First-principles data

Formula & Space group & Case & Theory & Remark & Result & observed \\
\hline
ordered ZnS₀.₅Se₀.₅ & Pmc2₁ & neutral Cuᵢ, 32-atom cell & DFT-HSE06 & - & calculated largest spacing between adjacent energy levels near the Fermi level 2.334 eV; calculated HOMO-LUMO gap 0.000 eV & - \\
LiLa2FeO6 & R-3 & Au substituting for Li, 1 in 4 & HISS & not the ground state; doubtful & calculated largest spacing between adjacent energy levels near the Fermi level 2.682 eV & - \\
RuAl2 & Fddd & - & HSEsol & - & calculated largest spacing between adjacent energy levels near the Fermi level 0.599 eV; calculated HOMO-LUMO gap 0.599 eV & band gap 0.3 eV (polycrystal, 95% dense, Arrhenius fit of resistivity above 500 K) \\
inverse spinel Al₅LiO₈ & - & neutral Al_Li, 56-atom cell & PBE0-1/3 & - & calculated largest spacing between adjacent energy levels near the Fermi level 7.029 eV; calculated HOMO-LUMO gap 0.000 eV & - \\
PtHfSe₂Te₂ & - & free-standing 2D crystal & HSE03 & - & calculated largest spacing between adjacent energy levels near the Fermi level 0.608 eV; calculated HOMO-LUMO gap 0.608 eV & - \\
ordered Ge₀.₈₁₂₅Si₀.₁₈₇₅ & Cm & - & HISS & - & calculated largest spacing between adjacent energy levels near the Fermi level 1.263 eV; calculated HOMO-LUMO gap 1.263 eV & - \\
W3MoS6Se2 & P-6m2 & - & DFT-HSE06 & - & calculated largest spacing between adjacent energy levels near the Fermi level 0.525 eV; calculated HOMO-LUMO gap 0.525 eV & - \\
BaScCuSe3 & Cmcm & I substituting for Se (4-fold site), 1 in 18 & SOGGA11 & - & calculated largest spacing between adjacent energy levels near the Fermi level 0.724 eV; calculated HOMO-LUMO gap 0.000 eV & - \\
W2S3Te & - & V substituting for W (next to 5 S and 1 Te) in a sheet, 1 in 12 & DFT-r2SCAN & - & calculated largest spacing between adjacent energy levels near the Fermi level 0.931 eV; calculated HOMO-LUMO gap 0.170 eV & - \\
hashemite (barium chromate) & - & vanadium replacing Cr, 1 in 8 & DSH & - & calculated largest spacing between adjacent energy levels near the Fermi level 4.783 eV; calculated HOMO-LUMO gap 4.783 eV; total spin moment per cell 1 Bohr magnetons; maximum atom-resolved spin moment 0.815 Bohr magnetons & undoped BaCrO4 (Pnma): band gap 2.63 eV (powder, UV-visible diffuse reflectance) \\
CuIrGeS4 & Imma & neutral S vacancy (next to 1 Cu, 1 Ge and 2 Ir), 28-atom cell & DFT-HSE06 & - & calculated largest spacing between adjacent energy levels near the Fermi level 1.062 eV; calculated HOMO-LUMO gap 1.062 eV & - \\
ordered Mg₀.₅Cd₀.₅S & Pmc2₁ & neutral Cdᵢ, 32-atom cell & DFT-HSE06 & - & calculated largest spacing between adjacent energy levels near the Fermi level 1.655 eV; calculated HOMO-LUMO gap 1.655 eV & - \\
MoMgF₅ & C2/c & - & DFT-HSE06 & not the ground state & calculated largest spacing between adjacent energy levels near the Fermi level 3.462 eV; calculated HOMO-LUMO gap 3.462 eV; maximum atom-resolved spin moment 1.972 Bohr magnetons & - \\
cubic Sc2O3 & Ia-3 & Br substituting for O, 1 in 24 & DFT-PBEsol & - & calculated largest spacing between adjacent energy levels near the Fermi level 3.066 eV; calculated HOMO-LUMO gap 0.503 eV & undoped Sc2O3 (cubic, Ia-3): band gap 6.0 eV \\
HgNa₂Se₂ & I4/mmm & neutral Hg_Se, 25-atom cell & DFT-HSE06 & - & calculated largest spacing between adjacent energy levels near the Fermi level 1.377 eV; calculated HOMO-LUMO gap 1.377 eV & - \\
SnPb₃S₄ & P2₁/m & neutral Vac_S (next to 5 Pb and 1 Sn), 32-atom cell & DSH & - & calculated largest spacing between adjacent energy levels near the Fermi level 0.622 eV; calculated HOMO-LUMO gap 0.622 eV & - \\